Calculated properties

Calculations on an ultrathin sheet of Sb₂Se₂Te with DFT (r2SCAN) (remark: without LO-TO splitting) yield a highest zone-center phonon frequency of 198 cm⁻¹.

With PET-OMat-S (machine-learned potential), we obtain for Y₂NiSi₃ (space group P-6m2) (remark: without LO-TO splitting) a highest zone-center phonon frequency of 440 cm⁻¹.

With MEAM (force field), we obtain for CoMn (space group Pm-3m) (remark: without LO-TO splitting) a highest zone-center phonon frequency of 227 cm⁻¹.

Calculations on CuAlSiSe₄ (space group I-4) with PET-OMat-S (machine-learned potential) (remark: without LO-TO splitting) yield a highest zone-center phonon frequency of 401 cm⁻¹.

Calculations on NbMo (space group Cmmm) (at 4 GPa) with MACE-MPA-0 (machine-learned potential) (remark: without LO-TO splitting) yield a highest zone-center phonon frequency of 239 cm⁻¹.

With MACE-MPA-0 (machine-learned potential), we obtain for MgCdZn₄O₆ (space group Cm) (remark: without LO-TO splitting) a highest zone-center phonon frequency of 546 cm⁻¹.

Calculations on HgZnTe₂ (space group P-4m2) with PET-MAD-S 1.6+D3(BJ) (machine-learned potential) (remark: without LO-TO splitting) yield a highest zone-center phonon frequency of 179 cm⁻¹.

With CHGNet 0.3.0 (machine-learned potential), we obtain for LaCuHf₂O₆ (space group P4/mmm) (remark: without LO-TO splitting) a highest zone-center phonon frequency of 733 cm⁻¹.

With DFT-PBEsol, we obtain for KAlF4 (space group Cmmm) (remark: without LO-TO splitting) a highest zone-center phonon frequency of 746 cm⁻¹.

With PET-OMat-S (machine-learned potential), we obtain for CrNbO4 (space group Cmmm) (remark: without LO-TO splitting) a highest zone-center phonon frequency of 761 cm⁻¹.

Calculations on CdHgSTe (space group P3m1) (-0.8% biaxial strain in the (0001) plane) with DFT (r2SCAN) (remark: without LO-TO splitting) yield a highest zone-center phonon frequency of 256 cm⁻¹.

Calculations on CsTlI₂ (space group P-3m1) with SCAN (remark: without LO-TO splitting) yield a highest zone-center phonon frequency of 69 cm⁻¹.

With DFT-PBE, we obtain for Hg2SSe (space group P3m1) (-1.5% biaxial strain in the (0001) plane) (remark: without LO-TO splitting) a highest zone-center phonon frequency of 233 cm⁻¹.

Calculations on titanium dioxide (space group P6₂22) (-4.5% biaxial strain in the (11-20) plane) with DFT-PBEsol (remark: without LO-TO splitting) yield a highest zone-center phonon frequency of 1012 cm⁻¹. Measurements on unstrained TiO2 (P42/mnm) find a highest zone-centre phonon of 828 cm⁻¹ (300 K, polarised Raman).

Calculations on thallium(I) selenide (space group P6₃/mmc) (at 0.5 GPa) with DFT-PBE (remark: without LO-TO splitting) yield a highest zone-center phonon frequency of 90 cm⁻¹.

Calculations on PtS (space group P42/mmc) (+1.5% biaxial strain in the (100) plane, other dimensions held) with PET-OMAD-S (machine-learned potential) (remark: without LO-TO splitting) yield a highest zone-center phonon frequency of 437 cm⁻¹.

Calculations on Na₄MgTe₂Cl₂ (space group I4/mmm) (-2.25% uniaxial strain along [110]) with DFT-PBE (remark: without LO-TO splitting) yield a highest zone-center phonon frequency of 281 cm⁻¹.

With DFT-PBEsol, we obtain for KTaO3 (space group Pm-3m) (+1.6% biaxial strain in the (111) plane) (remark: without LO-TO splitting) a highest zone-center phonon frequency of 515 cm⁻¹. In experiments on unstrained KTaO3 (Pm-3m), the highest zone-centre phonon is 543 cm⁻¹ (powder, 300 K, infrared reflectivity).

With DFT-PBE, we obtain for a sheet of CoCl2 (remark: without LO-TO splitting) a highest zone-center phonon frequency of 243 cm⁻¹.

Calculations on TeSe (space group P3221) with PET-OMat-S+D3(BJ) (machine-learned potential) (remark: without LO-TO splitting) yield a highest zone-center phonon frequency of 178 cm⁻¹.

Calculations on MgZnZr₄O₁₀ (space group Amm2) with SevenNet-0 (machine-learned potential) (remark: without LO-TO splitting) yield a highest zone-center phonon frequency of 673 cm⁻¹.

With DFT (LDA), we obtain for β-mercury sulfide (remark: without LO-TO splitting) a highest zone-center phonon frequency of 184 cm⁻¹. As measured, HgS (F-43m) has a highest zone-centre phonon of 177 cm⁻¹ (film, optical spectra).

Calculations on LaTiO₂S (space group P4/mmm) with PET-OMat-S (machine-learned potential) (remark: without LO-TO splitting) yield a highest zone-center phonon frequency of 447 cm⁻¹.

With SevenNet-0+D3(BJ) (machine-learned potential), we obtain for Sc₆GaN₇ (space group Immm) (remark: without LO-TO splitting) a highest zone-center phonon frequency of 686 cm⁻¹.

With optB88-vdW, we obtain for hcp ruthenium (space group P6₃/mmc) (-1% biaxial strain in the (0001) plane) (remark: without LO-TO splitting) a highest zone-center phonon frequency of 250 cm⁻¹.

With EAM (force field), we obtain for Fe₈CoNi₃ (space group P-3m1) (remark: without LO-TO splitting) a highest zone-center phonon frequency of 282 cm⁻¹.

Calculations on MgCo₅O₆ (space group Cm) with rigid-ion Morse (force field) (remark: without LO-TO splitting) yield a highest zone-center phonon frequency of 636 cm⁻¹.

With DFT-PBEsol, we obtain for Zn4S2SeTe (space group Pmm2) (remark: without LO-TO splitting) a highest zone-center phonon frequency of 302 cm⁻¹.

Calculations on NaAs (space group P4/mmm) with optB88-vdW (remark: without LO-TO splitting) yield a highest zone-center phonon frequency of 223 cm⁻¹.

With DFT (r2SCAN), we obtain for delta-tungsten mononitride (remark: without LO-TO splitting) a highest zone-center phonon frequency of 481 cm⁻¹.

Calculations on KLiTe₂ (space group P6₃/mmc) with PBE+D4 (remark: without LO-TO splitting) yield a highest zone-center phonon frequency of 191 cm⁻¹.

With GFN1-xTB (tight binding), we obtain for Pb₄SSe₃ (space group P4/mmm) (-4.5% uniaxial strain along [001]) (remark: without LO-TO splitting) a highest zone-center phonon frequency of 288 cm⁻¹.